Simulation summary

Formula  Space group  System  Method  Remark  Theoretical band gap [eV]  experiment
ordered NiSe0.5S1.5  P-3m1  free-standing 2D crystal, 2 layers  HISS  -  0.00  -
Mg4ScZn5  P4/mmm  (110) surface, 9.2 Å film  GAM  -  0.00  -
Ba3AlN3  P6_3/m  -  HISS  -  1.47  -
Pb4SnSSe4  R3m  (11-20) facet, 4.3 Å film  revTPSS  -  1.53  -
Li6S2Se  I4/mmm  -  DFT-HSE06  -  4.08  -
CaMnFeSi2  I-4m2  (100) facet, 7.7 Å film  DFT-HSE06  -  0.00  -
TaAu5  P-62m  (10-10) facet, 17.1 Å film  HSE12s  -  0.00  -
ThOI2  R3m  free-standing 2D crystal, 4 layers  r2SCAN+D3(BJ)-ATM  -  1.91  -
ordered Cd0.8Zn0.2Te  Cm  (010) facet, 6.8 Å film  DFT-r2SCAN  -  1.96  Cd0.8Zn0.2Te (alloy, F-43m): optical gap = 1.57 eV (300 K, transmission cut-on energy, optical transmission)
V5Mo4Rh  P4/mmm  (110) facet, 8.6 Å film  DFT-HSE06  -  0.00  -
RhPt2Al4  R-3m  -  DFT-PBEsol  -  0.00  -
Ta3WMo2  Cmmm  -  r2SCAN+SOC  -  0.00  -
Ti2Nb3N5  C2/m  (010) facet, 4.3 Å film  DFT-HSE06  -  0.00  -
Hf2PdH2  I4/mmm  (101) facet, 6.1 Å film  DFT-r2SCAN  -  0.00  -
TaPt3Ni  C2/c  (001) facet, 4.4 Å film  HSE12s  -  0.00  -
Cs2PbF2Cl2  I4/mmm  (100) facet, 12.2 Å film  DFT-HSE06  -  4.59  -
Hf3Zr5O4  Imm2  -  DFT-HSE06  -  0.00  -
RaAs2O6  P-31m  -  DFT-HSE06  -  5.23  -
TaSnSe4  C2/m  free-standing 2D crystal, 3 layers  HSE06+D3(BJ)  -  0.00  -
zinc diphosphide  Pna2_1  -  MS-PBEl  -  1.85  ZnP2 (P41212): band gap = 2.22 eV (4.2 K, indirect absorption edge)
ScTi3  Pmmn  (001) facet, 15.7 Å film  DFT-HSE06  -  0.00  -
Sb3AsS6  P2_1/m  free-standing 2D crystal, 2 layers  HSEsol  -  1.05  -
CuCdAlTe3  Cm  (010) facet, 6.5 Å film  DFT-PBEsol  -  0.58  -
Sc2ZrNiAu2Al3  -  (010)-oriented slab, about 12 Å thick ({10-10} on the underlying hexagonal axes), with Hg for the outermost Au  DFT-HSE06  -  0.00  -
cadmium diarsenide  P4_12_12  -  DFT-HSE06  -  1.47  CdAs2 (tetragonal, I4122): band gap = 1.0 eV
In5N2P2Sb  I-4m2  (100) facet, 3.9 Å film  HISS  doubtful: the gap is so narrow that the bands may be crossed or inverted  0.05  -
Cd6S2Se3Te  P31m  (10-10) facet, 19.3 Å film  DFT-HSE06  -  2.05  -
Rb2LiRhBr6  P-3m1  (10-10) facet, 18.9 Å film  DFT-HSE06  -  3.06  -
La6AsS5  C2/m  -  DFT-r2SCAN  -  0.00  -
MgZrN2  I4_1/amd  (110) facet, 14.1 Å film  DFT-HSE06  -  1.86  -
CsAg3Se2  C2/m  -  DFT-HSE06  -  1.02  -
Ag7In6  R-3m  (10-11) facet, 14.4 Å film  DFT-HSE06  -  0.00  -